crystal; space group; case; method; average volume per atom [Å3/atom]; expt.
W2MoPd; P4/mmm; -; r2SCAN; 15.6; -
SnSiP2; Cm; -; r²SCAN+rVV10; 23.6; -
Sc2GeTe; P6_3/mmc; uniaxial strain ε = +3.6% along [11-20]; MACE-MPA-0 (machine-learned potential); 23.9; -
YNbO4; P2/c; -; PBEsol; 12.0; YNbO4 (C2/c): volume 12.22 Å³/atom (diffraction)
MgNiPdAl; I4/mmm; -; r2SCAN; 14.0; -
strontium metasilicate; Pm-3m; -; revTPSS; 9.9; SrSiO3 (C2/c): volume 14.87 Å³/atom (293 K, diffraction)
Ag2FeSnS4; Fmm2; -; HSE06; 23.4; Ag2FeSnS4 (I-42m): volume 22.57 Å³/atom (diffraction)
LuScTe2BrCl; Pmm2; under biaxial strain of -3% in the (001) plane; PET-OMAD-S+D3(BJ) (machine-learned potential); 26.9; -
Cd6ZnS2Se5; R3m; -; PBE0; 27.0; -
RbAlC2O6; R-3; -; mBEEF; 12.4; -
chalcopyrite cadmium tin arsenide; -; uniaxial strain ε = +3% along [110]; r²SCAN+D3(BJ); 28.2; -
bismuth tantalate; I4_1/a; -; MACE-MPA-0 (machine-learned potential); 13.6; BiTaO4 (Pnna): volume 13.72 Å³/atom (diffraction)
RbAgCdTe2; I-4m2; -; HSE06; 33.1; -
TiIrRhIn; I-4m2; under biaxial strain of +0.5% in the (001) plane; PET-OMAD-S (machine-learned potential); 15.4; -
KCuO; I4/mmm; under biaxial strain of -1.5% in the (001) plane; SevenNet-l3i5 (machine-learned potential); 19.8; unstrained KCuO (I4/mmm): volume 19.82 Å³/atom (diffraction)
CsLi5Bi2; P3m1; -; r2SCAN; 28.9; -
Ti3Pt5; P4/mmm; -; EAM (force field); 16.2; Ti3Pt5 (Ibam): volume 15.21 Å³/atom (diffraction)
Al3GaS4Se2; Cm; -; SevenNet-0 (machine-learned potential); 25.8; -
magnesium germanium nitride; R3m; uniaxial strain ε = +0.5% along [0001]; AM05; 12.3; -
Ta2Co; I4/mcm; -; PBEsol; 15.1; volume 15.49 Å³/atom (diffraction)
VRe2; I4/mmm; -; PET-OMat-S (machine-learned potential); 14.4; -
CdZn3Te4; P-4m2; -; SevenNet-0 (machine-learned potential); 31.1; -
9R-BaRuO3; R-3m; -; r²SCAN+SOC; 13.7; volume 13.78 Å³/atom (diffraction)
Ba2LaAsO6; C2/m; -; MACE-MPA-0 (machine-learned potential); 15.3; -
vacancy-ordered double perovskite cesium zirconium bromide; Fm-3m; -; r2SCAN; 36.9; -
In2AlN3; P3m1; -1% uniaxial strain along [0001]; r2SCAN; 13.8; -
InGaN2; P3m1; pressurized to 1.5 GPa; B1WC; 13.1; -
stibnite antimony trisulfide; Pnma; under biaxial strain of +3% in the (001) plane; PET-OMat-S+D3(BJ) (machine-learned potential); 24.3; unstrained Sb2S3 (Pnma): volume 24.22 Å³/atom (128 K, diffraction)
ScAgOSe; P4/nmm; -; r2SCAN; 16.7; -
YTi2N3; P-3m1; -; MACE-MPA-0 (machine-learned potential); 11.0; -
Hf3ZrO8; P-4m2; -0.75% biaxial strain in the (100) plane; PET-MAD-S 1.6+D3(BJ) (machine-learned potential); 11.0; -
Cu2VS4; P-42m; -; SCAN+rVV10; 20.2; -